Calculated properties

We ran GGA-PBEsol on ZnCdMg2Se3S (Cm) and found that its static dielectric constant is 8.6. We ran r²SCAN+D3(BJ) on K4H2ClBr (P2/m) and found that its static dielectric constant is 5.9. When HfRb2Cl4Br2 (I4/m) is calculated with r²SCAN, the static dielectric constant is 6.4. We ran GGA-PBEsol on SnHfSr2O6 (C2/m) (in the Sr2TiSnO6 lattice) and found that its static dielectric constant is 18.3. We ran r²SCAN+D4 on Mg2C (Fm-3m) (+3% equibiaxial strain in (001)) and found that its static dielectric constant is 17.2. When Cd2MgZnS2Se2 (Pm) is calculated with r²SCAN+D3(BJ), the static dielectric constant is 8.4. We ran GGA-PBEsol on zinc blende MgTe (+1.6% equibiaxial strain in (001)) and found that its static dielectric constant is 8.0. As measured, unstrained MgTe (β, wurtzite, P63mc) has a static permittivity of 6.1. We ran GGA-PBEsol on MgSb2 (Pna2_1) (remark: doubtful) and found that its static dielectric constant is 12.2. We ran r²SCAN on Zn3BeTe4 (P-4m2) (-1.2% equibiaxial strain in (100)) and found that its static dielectric constant is 9.8. When ordered Cd0.2Mg0.8O (I-4m2) is calculated with r²SCAN, the static dielectric constant is 6.5. When Li6OTe2 (P-3m1) is calculated with GGA-PBEsol, the static dielectric constant is 16.1. We ran GGA-PBEsol on SrGe4O9 (C2) (in the CaGe4O9 lattice) and found that its static dielectric constant is 13.5. When orthorhombic perovskite GaLaO3 (under +2.4% shear between [100] and [010]) is calculated with GGA-PBEsol, the static dielectric constant is 27.2. In experiments on unstrained GaLaO3 (perovskite, Pnma), the static permittivity is 25 (298 K). We ran GGA-PBEsol on ordered Mg0.5Cd0.5O (Pmmn) and found that its static dielectric constant is 20.4. We ran GGA-PBEsol on ordered Mg0.5Cd0.5S (I-42d) and found that its static dielectric constant is 7.9. We ran r²SCAN on ordered AlP0.5Sb0.5 (Pmc2_1) (+2.4% [001] uniaxial strain) (remark: doubtful) and found that its static dielectric constant is 11.0. When LiNbO3-type MgTiO3 (R3c) is calculated with GGA-PBEsol, the static dielectric constant is 23.6. Experimentally, MgTiO3 (R-3) has a static permittivity of 17 (ceramic, at 1 MHz). We ran r²SCAN on TlGaCl6 (R-3) and found that its static dielectric constant is 20.5. When Pb2CsF5 (I4/mmm) (+1.6% [100] uniaxial strain) is calculated with r²SCAN, the static dielectric constant is 25.9. We ran r²SCAN on chalcopyrite CuAlS2 (I-42d) (+1% uniaxial strain along [001]) and found that its static dielectric constant is 7.9. In the lab, unstrained CuAlS2 (I-42d) shows a static permittivity of 7. We ran GGA-PBEsol on RbHS (P2_1/m) and found that its static dielectric constant is 7.1. We ran GGA-PBEsol on α-V2Zn2O7 (-1.5% [001] uniaxial strain) and found that its static dielectric constant is 9.8. Experimentally, unstrained V2Zn2O7 (C2/c) has a static permittivity of 9.67 (polycrystal, microwave dielectric measurement). When rock salt AgCl is calculated with r²SCAN, the static dielectric constant is 10.9. In the lab, it shows a static permittivity of 12.3 (cerargyrite). When TiSrSi2O7 (Cmcm) (+0.75% [001] uniaxial strain) is calculated with r²SCAN, the static dielectric constant is 9.7. When Mo2AgLaO8 (I-4) (+3% equibiaxial strain in (001)) is calculated with GGA-PBEsol, the static dielectric constant is 15.9. We ran GGA-PBEsol on RhTiAs (F-43m) and found that its static dielectric constant is 26.2. We ran r²SCAN on In2CaO4 (Fd-3m) (in the CaY2O4 lattice) and found that its static dielectric constant is 11.7. We ran GGA-PBEsol on CaSiN2 (I-42d) and found that its static dielectric constant is 15.0. We ran r²SCAN on HgNa2Se2 (I4/mmm) (+1.6% (001) biaxial strain, out-of-plane dimension fixed) and found that its static dielectric constant is 7.4. When LuYLa2O6 (P-6m2) is calculated with r²SCAN, the static dielectric constant is 13.9. When NbYO4 (Cmcm) is calculated with r²SCAN+D3(BJ), the static dielectric constant is 10.2. When MgGeP2O8 (C2/m) (-1% uniaxial strain along [001]) is calculated with GGA-PBEsol, the static dielectric constant is 8.8.